Calculated properties

HSE06 hybrid DFT predicts that BaCdSbAs in Imm2 has a calculated direct gap E_g^dir of 0.53 eV.
r2SCAN meta-GGA gives RbNbS3 in Cmc21 a calculated direct gap E_g^dir of 0.63 eV.
HSE06 hybrid DFT predicts that Al1 Li1 P2 Se6 in P312 has a calculated direct gap E_g^dir of 2.64 eV.
HSE06 hybrid DFT predicts that PbZrS3 in Pnma has a calculated direct gap E_g^dir of 1.68 eV and a calculated energy gap including spin-orbit interaction of 1.45 eV.
HSE06 hybrid DFT predicts that Mg2ZnP2 in P3m1 has a calculated direct gap E_g^dir of 2.22 eV.
HSE06 hybrid DFT predicts that cation-ordered wurtzite Zn₃WN₄ has a calculated direct gap E_g^dir of 4.08 eV.
HSE06 hybrid DFT gives Li3ScP2 in P-3m1 a calculated direct gap E_g^dir of 1.63 eV.
HSE06 hybrid DFT predicts that Pb2(BF4)F3 in P31m has a calculated direct gap E_g^dir of 5.45 eV.
HSE06 hybrid DFT gives cristobalite-type PON in I2₁2₁2₁ a calculated direct gap E_g^dir of 7.22 eV, a calculated density of 2.66 g/cc and a ΔE vs. competing phases of -55 meV/atom.
HSE06 hybrid DFT predicts that Bi1 O8 Sm1 V2 in I4̄m2 (remark: 4f levels left out) has a calculated direct gap E_g^dir of 4.53 eV.
r2SCAN meta-GGA predicts that anti-Ruddlesden-Popper Ba₄Bi₂O has a calculated direct gap E_g^dir of 0.91 eV.
HSE06 hybrid DFT predicts that Cs2 O7 Sr1 V2 in R3̄m has a calculated direct gap E_g^dir of 5.14 eV.
r2SCAN+rVV10 predicts that Cd8 Cl2 Te7 in Cm has a calculated direct gap E_g^dir of 1.12 eV.
HSE06 hybrid DFT predicts that Mo1 O8 Tl4 W1 in P1 has a calculated direct gap E_g^dir of 4.21 eV and a calculated energy gap including spin-orbit interaction of 3.79 eV.
r2SCAN+rVV10 predicts that SbTeCl in P3m1 has a calculated direct gap E_g^dir of 1.20 eV.
HSE06 hybrid DFT predicts that Rb2PbGeCl6 in Pc has a calculated direct gap E_g^dir of 3.28 eV.
HSE06 hybrid DFT predicts that orthorhombic Cu₃AsS₄ has a calculated direct gap E_g^dir of 0.97 eV. As measured, it has a smallest direct gap of 1.44 eV (optical and photocurrent spectra).
HSE06+D3 gives In4 Se5 in P3m1 a calculated direct gap E_g^dir of 1.11 eV, a calculated density of 5.97 g/cc and a ΔE vs. competing phases of 75 meV/atom.
HSE06 hybrid DFT predicts that K2 S2 Te1 in Cmc2₁ has a calculated direct gap E_g^dir of 1.89 eV.
HSE06 hybrid DFT predicts that As1 Cd1 Na1 in Pca2₁ has a calculated direct gap E_g^dir of 0.86 eV.
HSE06 hybrid DFT predicts that Ag1 Br2 Li1 in R3̄m has a calculated direct gap E_g^dir of 3.89 eV.
r2SCAN meta-GGA predicts that Be1 Cl2 O4 in C2 has a calculated direct gap E_g^dir of 3.31 eV.
HSE06 hybrid DFT gives Cl7 Y3 in P3m1 a calculated direct gap E_g^dir of 1.56 eV.
HSE06 hybrid DFT predicts that Cl3 Cs1 Cu2 in Cmcm has a calculated direct gap E_g^dir of 3.44 eV. In experiments on Cl3 Cs1 Cu2 (Cmcm), the optical gap is 4.33 eV (film, 90 K, optical absorption).